Simulation summary

* Co₃Pd (Pmmn), on the lattice of Co3Ni: DFT-PBEsol net moment 1.3 μB per atom
* Y5CoPd4 (P4/mmm): DFT-r2SCAN net moment 0.1 μB per atom
* Mn₂GeI₆ (C2/m): optB88-vdW+U net moment 1.1 μB per atom
* La₂Rh₄CoBi₃ (P4̄m2): DFT-HSE06 net moment 0.2 μB per atom
* V₂Pd₂GeSi (Pmc2₁): HSEsol net moment 0.7 μB per atom
* CoW (Pm-3m), on the lattice of CoFe: DFT-r2SCAN net moment 1.1 μB per atom
* FeAgO4 (I-4), -0.8% biaxial strain in the (100) plane: DFT (LDA) net moment 0.1 μB per atom
* LiCrO₂ (C2/m): DFT-PBEsol net moment 0.0 μB per atom
* Hf2Mn3Ir (R-3m), spins parallel: AM05 net moment 0.3 μB per atom
* L12 Fe₃Pt, +0.5% biaxial strain in the (111) plane: DFT-PBEsol net moment 2.1 μB per atom [observed: unstrained Fe3Pt (Cu3Au type, Pm-3m): saturation moment per atom 2.24 μB (0 K, ordered state)]
* CoPt3 (P4/mmm): DFT (LDA) net moment 0.7 μB per atom [observed: Co0.25Pt0.75 (Pm-3m): saturation moment per atom 0.61 μB]
* Mn2FeAl3 (P4/mmm), -2% biaxial strain in the (001) plane: SOGGA net moment 0.0 μB per atom
* ScMnPt2 (P4/mmm), -2.4% biaxial strain in the (001) plane: DFT-PBEsol net moment 1.0 μB per atom
* CrS (P6₃/mmc): PBEsol+SOC net moment 0.0 μB per atom
* C₁₀H₂₄N₂NiO₆ (C2), at 3 GPa: optB86b-vdW+U net moment 0.0 μB per atom
* Fe2PdNi6 (C2/m): DFT-PBEsol net moment 1.1 μB per atom
* Mn₂CoZn (F4̄3m): SOGGA (remark: not the ground state) net moment 1.7 μB per atom
* Sc₂MnNi₃ (Cmmm), +1.6% uniaxial strain along [001]: DFT (LDA) net moment 0.6 μB per atom
* LiLa₂FeO₆ (R3̄): HLE17 (remark: not the ground state) net moment 0.3 μB per atom
* PtPd₃Ni₄ (I4/mmm): rMS-RPBEl net moment 0.6 μB per atom
* Fe₂Ni (Immm), +2% biaxial strain in the (010) plane: BEEF-vdW net moment 2.0 μB per atom
* MoFe₄Au (F4̄3m), -1% biaxial strain in the (001) plane: DFT-PBEsol (remark: doubtful) net moment 1.0 μB per atom
* Zn2Fe3Ge (R-3m), spins up-up-down: MS-B86bl net moment 0.5 μB per atom
* Ru₄IrCo (P3m1), -1.6% uniaxial strain along [11-20]: DFT-PBEsol net moment 0.2 μB per atom
* FeBi₂O₆ (Pnnm), at 10 GPa: DFT-PBEsol net moment 0.2 μB per atom
* CuCoSe₂ (P4̄m2): r2SCAN+SOC (remark: not the ground state) net moment 0.7 μB per atom
* CoPt₂Cu₂Al (Fmm2), at 12 GPa: DFT (LDA) net moment 0.1 μB per atom
* Ti2ReIr2CoAl2 (P-4m2): PBEsol+SOC net moment 0.0 μB per atom
* HCoOCl (P6₃mc), spins parallel: DFT-HSE06 net moment 0.8 μB per atom
* Ag₂ReF₆ (P3̄m1): OFR2 net moment 0.3 μB per atom
* Mn₃Fe₃Pt₂Ni₂ (P4mm), at 6 GPa: DFT-HSE06 net moment 2.3 μB per atom
* FeCu₁₂In₃ (P4/mmm), +4.5% uniaxial strain along [100], other dimensions held: HSE12s net moment 0.2 μB per atom